Cu$_2$SnO$_5$ (space group P2$_1$/c); r²SCAN+rVV10; largest atomic magnetic moment: 0.89 Bohr magnetons; μ$_{0M}$: 0.00 T
SrSb$_2$Te$_4$ (space group P2$_1$/m); DFT-r2SCAN; density ρ: 5.11 g/cm^3; formation energy with respect to competing phases: 73 meV per atom; atomization energy per atom: 2.88 eV atom⁻¹
zincblende CoO; r²SCAN+U; average volume per atom: 11.9 Å³/atom [lab value: CoO (Fm-3m): volume = 9.65 Å³/atom (diffraction)]
CuNbCO$_5$ (space group Pbca); r²SCAN+rVV10; largest atomic magnetic moment: 0.66 Bohr magnetons; μ$_{0M}$: 0.00 T; ferromagnetic stabilization energy relative to the lowest competing magnetic order: -41 meV per magnetic atom
Nb$_6$Mn$_6$ZnGaSi$_4$(40$\bar{1}$) surface (space group C2/m); DFT-r2SCAN; surface energy σ: 2.12 J/m^2
Heusler Co$_2$FeGa; DFT-PBEsol; formation energy from the elements: -0.23 eV atom⁻¹ [lab value: formation enthalpy = -103 kJ/mol (give or take 0.027, at 298 K, by direct synthesis calorimetry)]
Zr$_2$CuSi (space group I$\bar{4}$m2); DFT-r2SCAN; average volume per atom: 17.9 Å³/atom
Mn$_5$S$_8$ (space group F$\bar{4}$3m); r²SCAN+rVV10; average volume per atom: 18.6 Å³/atom